Computed values

| crystal | symmetry | theory | remark | result | lab value |
|---|---|---|---|---|---|
| intermetallic Zr₆Fe₁₄Co₈Zn | R3m, No. 160 | r²SCAN | - | net magnetization 1.52 μB per atom | - |
| lanthana | R3̄m, No. 166 | r²SCAN | - | V/N 19.5 Å³ per atom | La2O3 (Ia-3): volume 18.62 Å³/atom (diffraction) |
| CNSBr | P21 | r2SCAN+D4 | - | V/N 23.1 Å³ per atom | - |
| lanthanum manganese iron oxide La₃Mn₂Fe₃O₁₂ | R3, No. 146 | r²SCAN | - | V/N 11.5 Å³ per atom | - |
| YSc5Al2 | Amm2 | GGA-PBE | - | net magnetization 0.16 μB per atom | - |
| rock-salt vanadium mononitride | Fm3̄m, No. 225 | GGA-PBE | - | bulk modulus B0 317 GPa | VN (B1, Fm-3m): bulk modulus 268 GPa (film on MgO substrate) |
| Na₇AsTe₂ | I4/mmm, No. 139 | r²SCAN | - | net magnetization 0.00 μB per atom | - |
| PrAlO3 | R-3c | HSE | 4f levels left out | computed bandgap 5.56 eV | - |
| intermetallic Ca₂PtCu | Amm2, No. 38 | r²SCAN | - | computed bandgap 0.00 eV | - |
| KH₄Cl₅ | P4/nbm, No. 125 | r2SCAN+rVV10 | - | D_calc 1.57 g/cm^3; cohesive energy 2.64 eV/atom | - |
| Ta4WB5 | Cmcm | GGA-PBE | - | net magnetization 0.00 μB per atom | - |
| BaGeTeO₆ | P312, No. 149 | HSE | - | computed bandgap 5.14 eV | - |
| Cs₃TlTeS | P2₁/m, No. 11 | optB86b-vdW | - | net magnetization 0.00 μB per atom | - |
| Rb2MgCrF6 | P4/mmm | r2SCAN+U | - | energy by which FM order is favored over the best competing order -5 meV per magnetic atom | - |
| Cd3Si13P12Cl10 | P-3 | r2SCAN+rVV10 | - | modulus of rigidity (G) 19 GPa; Young's modulus E 48 GPa | - |
| sodium fluoroberyllate | P3̄m1, No. 164 | GGA-PBE | - | enthalpy of formation -2.96 eV/atom | - |
| gallium triiodide | Cmcm, No. 63 | r2SCAN+D4 | - | D_calc 4.32 g/cm^3; formation energy ΔEcp relative to the most competing phases 62 meV per atom | GaI3 (monoclinic, P21/c): density 4.5 g/cm³ (298 K) |
| intermetallic LuZnAl | R3̄m, No. 166 | r²SCAN | - | net magnetization 0.00 μB per atom | - |
| calcium vanadium chloride CaV₂Cl₆ | P3̄1m, No. 162 | r2SCAN+U | - | net magnetization 0.00 μB per atom | - |
| Cr₂OCl₂ | C2/c, No. 15 | r2SCAN+U | - | V/N 19.1 Å³ per atom | - |
| PdCl3 | C2 | r²SCAN | - | optical dielectric constant calculated with r2SCAN 10.90 | - |
| potassium barium bismuth chloride KBaBiCl₆ | Pc, No. 7 | r2SCAN+rVV10 | - | V/N 30.0 Å³ per atom | - |
| LaSbSe | P4/nmm, No. 129 | GGA-PBE | - | D_calc 6.63 g/cm^3; formation energy ΔEcp relative to the most competing phases -99 meV per atom; cohesive energy 4.71 eV/atom; density of states at the Fermi level 0.10 per eV per atom | - |
| CaTaSiO5 | C2/c | r²SCAN | - | centroid of the occupied O p-projected density of states -6.75 eV | - |
| Mg2ZnBeS4 | I-4 | r²SCAN | - | enthalpy of formation -1.34 eV/atom | - |
| Ta7Fe4Si2C7 | I4/mmm | r²SCAN | - | net magnetization 0.00 μB per atom | - |
| rubidium nickel chloride Rb₃NiCl₅ | P6₃/mcm, No. 193 | r2SCAN+U | - | computed smallest direct gap 1.28 eV | - |
| sodium palladium aluminum oxide NaPd₂AlO₆ | Cmcm, No. 63 | r2SCAN+rVV10 | - | modulus of rigidity (G) 38 GPa; Young's modulus E 98 GPa | - |
| rubidium zirconium sulfide RbZrS₂ | P6₃/mmc, No. 194 | r²SCAN | - | enthalpy of formation -1.72 eV/atom | - |
| CmPt | Pnma | r²SCAN | - | V/N 23.1 Å³ per atom | - |
| intermetallic Ba₃Ca₃InBi₂ | P6̄2m, No. 189 | r2SCAN+rVV10 | - | net magnetization 0.11 μB per atom | - |
| RbMn₄AsTe₃ | Cmcm, No. 63 | r2SCAN+rVV10 | - | computed smallest direct gap 1.39 eV | - |